compound, space group, system, theory, remark, result, experimental value
GaAl3P3As, Cm, "B substituting for Ga, 1 in 4", HSE06 hybrid DFT, -, calculated largest spacing between adjacent energy levels near the Fermi level 2.046 eV; calculated energy separation between the highest filled and lowest empty states 2.046 eV, -
stannite-type Cu2ZnSiTe4, -, -, HSE12, -, calculated largest spacing between adjacent energy levels near the Fermi level 1.304 eV; calculated energy separation between the highest filled and lowest empty states 1.304 eV, band gap 1.47 eV (tetragonal)
chalcopyrite MgGeAs2, -, "gallium at the germanium position, 1 out of 8", r2SCAN meta-GGA, -, calculated largest spacing between adjacent energy levels near the Fermi level 1.208 eV; calculated energy separation between the highest filled and lowest empty states 0.000 eV, -
Ge, P43212, -, GFN1-xTB (tight binding), -, calculated largest spacing between adjacent energy levels near the Fermi level 0.545 eV; calculated energy separation between the highest filled and lowest empty states 0.545 eV, -
K2NiF4-type Sr2TiO4, -, -, B3LYP, -, calculated largest spacing between adjacent energy levels near the Fermi level 3.810 eV; calculated energy separation between the highest filled and lowest empty states 3.810 eV, "band gap 3.52 eV (powder, 295 K, diffuse reflectance)"
CoB2SnO6, R-3, -, DFT-LDA, doubtful, calculated largest spacing between adjacent energy levels near the Fermi level 1.033 eV, -
wurtz-stannite MgCu2SiS4, -, "cadmium at the magnesium position, 1 out of 4", vdW-DF2, -, calculated largest spacing between adjacent energy levels near the Fermi level 1.813 eV; calculated energy separation between the highest filled and lowest empty states 1.813 eV, "undoped MgCu2SiS4 (orthorhombic, Pmn21): band gap 3.2 eV"
tetragonal BaTiO3, -, -, DD-r²SCANH, -, calculated largest spacing between adjacent energy levels near the Fermi level 3.565 eV; calculated energy separation between the highest filled and lowest empty states 3.565 eV, band gap 3.3 eV (tetragonal)
calciotantite (CaTa4O11), -, "sulfur at the oxygen position (site 3 of 3), 1 out of 22", revPBE0, -, calculated largest spacing between adjacent energy levels near the Fermi level 4.454 eV; calculated energy separation between the highest filled and lowest empty states 4.454 eV, undoped CaTa4O11 (P6322): band gap 4.5 eV (optical transmission)
Ga4PAs2Sb, P-42m, "neutral antisite phosphorus on the arsenic sublattice, supercell of 32 atoms", DD-r²SCANH, -, calculated largest spacing between adjacent energy levels near the Fermi level 0.890 eV; calculated energy separation between the highest filled and lowest empty states 0.890 eV, -
ordered InSe0.5S0.5, P3m1, "neutral interstitial sulfur, supercell of 36 atoms", r²SCAN0, -, calculated largest spacing between adjacent energy levels near the Fermi level 2.150 eV; calculated energy separation between the highest filled and lowest empty states 2.150 eV, -
Pb3O4, Pbam, "magnesium at the lead position (site 1 of 2), 1 out of 12", DFT (PBEsol), -, calculated largest spacing between adjacent energy levels near the Fermi level 0.526 eV; calculated energy separation between the highest filled and lowest empty states 0.000 eV, "undoped Pb3O4 (red lead, P42/mbc): band gap 2.14 eV"
CuZn3InS5, P1, "gallium at the zinc position (site 6 of 6), 1 out of 12", GAM, -, calculated largest spacing between adjacent energy levels near the Fermi level 1.209 eV; calculated energy separation between the highest filled and lowest empty states 0.000 eV, -
tetragonal PbTiO3, P4mm, "Ir substituting for Pb, 1 in 8", r2SCAN meta-GGA, -, calculated largest spacing between adjacent energy levels near the Fermi level 1.429 eV, -
cubic pyrochlore Ca2Ta2O7, -, "bismuth at the calcium position, 1 out of 8", r²SCAN+D3(BJ)-ATM, "doubtful: the moment doesn't fit the electron count, so bands are partly filled on this k-mesh", calculated largest spacing between adjacent energy levels near the Fermi level 2.589 eV; calculated energy separation between the highest filled and lowest empty states 0.000 eV, -
MgZn6Se7, R3m, "neutral Se vacancy (site 1 of 7), 42-atom cell", r²SCAN0, -, calculated largest spacing between adjacent energy levels near the Fermi level 3.254 eV; calculated energy separation between the highest filled and lowest empty states 3.254 eV, -
Ag2CoAlF7, Imma, -, HISS, -, calculated largest spacing between adjacent energy levels near the Fermi level 4.433 eV; calculated energy separation between the highest filled and lowest empty states 4.433 eV; largest atomic spin magnetic moment 2.751 Bohr magnetons, -
ZrGe2N4, Cc, "indium at the zirconium position, doped with 16.7% indium", r2SCAN meta-GGA, doubtful, calculated largest spacing between adjacent energy levels near the Fermi level 0.982 eV, -
RbKS, Pnma, "arsenic at the sulfur position, 1 out of 8", HSE06 hybrid DFT, -, calculated largest spacing between adjacent energy levels near the Fermi level 1.168 eV; calculated energy separation between the highest filled and lowest empty states 1.168 eV; net μ_spin per cell 1 Bohr magnetons; largest atomic spin magnetic moment 0.670 Bohr magnetons, -
ferroelectric LiNbO3, R3c, "selenium at the oxygen position, 1 out of 24", r²SCAN0, doubtful: the cell isn't fully relaxed, calculated largest spacing between adjacent energy levels near the Fermi level 3.732 eV; calculated energy separation between the highest filled and lowest empty states 3.732 eV, undoped LiNbO3 (R3c): band gap 4.19 eV (ultraviolet reflectivity)
SrCaCr2O8, I-4m2, -, optPBE-vdW, -, calculated largest spacing between adjacent energy levels near the Fermi level 2.491 eV; calculated energy separation between the highest filled and lowest empty states 2.491 eV, -
ordered In0.875Al0.125Sb, P1, -, HSE06 hybrid DFT, -, calculated largest spacing between adjacent energy levels near the Fermi level 0.506 eV; calculated energy separation between the highest filled and lowest empty states 0.506 eV, -
ordered In0.25Ga0.75Sb, P3m1, -, M05-2X, -, calculated largest spacing between adjacent energy levels near the Fermi level 2.596 eV; calculated energy separation between the highest filled and lowest empty states 2.596 eV, "In0.25Ga0.75Sb (alloy, F-43m): band gap 0.5 eV (polycrystal, 300 K, electrical and optical)"
α-UH2O4, -, -, r2SCAN meta-GGA, -, calculated largest spacing between adjacent energy levels near the Fermi level 2.095 eV; calculated energy separation between the highest filled and lowest empty states 2.095 eV, -
FeC6N6H8O2, C2/m, -, HSE06 hybrid DFT, doubtful, calculated largest spacing between adjacent energy levels near the Fermi level 3.226 eV, -
Ca2Al2Se5, P-3m1, "neutral vacancy on the calcium sublattice, supercell of 36 atoms", optB88-vdW, -, calculated largest spacing between adjacent energy levels near the Fermi level 0.774 eV; calculated energy separation between the highest filled and lowest empty states 0.000 eV, -
Cd2HgZnS4, I-4, -, DFT (PBEsol), -, calculated largest spacing between adjacent energy levels near the Fermi level 0.760 eV; calculated energy separation between the highest filled and lowest empty states 0.760 eV, -
zinc-blende BePo, -, "neutral hydrogen at an interstitial site, supercell of 32 atoms", DD-RSH-CAM, -, calculated largest spacing between adjacent energy levels near the Fermi level 1.511 eV; calculated energy separation between the highest filled and lowest empty states 1.511 eV; net μ_spin per cell 1 Bohr magnetons; largest atomic spin magnetic moment 0.579 Bohr magnetons, -
MgCd5Se2Te4, P3m1, "Br substituting for Te (site 3 of 4), 1 in 12", DFT (PBEsol), -, calculated largest spacing between adjacent energy levels near the Fermi level 0.473 eV; calculated energy separation between the highest filled and lowest empty states 0.000 eV, -
MgMnCr4Se8, F-43m, "neutral Cr vacancy, 28-atom cell", DSH, -, calculated largest spacing between adjacent energy levels near the Fermi level 0.508 eV; calculated energy separation between the highest filled and lowest empty states 0.000 eV; net μ_spin per cell 28 Bohr magnetons; largest atomic spin magnetic moment 4.581 Bohr magnetons, -
MnVP2O8F2, P-1, "neutral vacancy on the phosphorus sublattice, supercell of 28 atoms", r2SCAN meta-GGA, doubtful, calculated largest spacing between adjacent energy levels near the Fermi level 0.703 eV; calculated energy separation between the highest filled and lowest empty states 0.297 eV, -
PbGeI4, C2/m, "aluminum at the lead position, doped with 25% aluminum", HSE06 hybrid DFT, -, calculated largest spacing between adjacent energy levels near the Fermi level 1.411 eV; calculated energy separation between the highest filled and lowest empty states 0.809 eV; net μ_spin per cell 1 Bohr magnetons; largest atomic spin magnetic moment 0.283 Bohr magnetons, -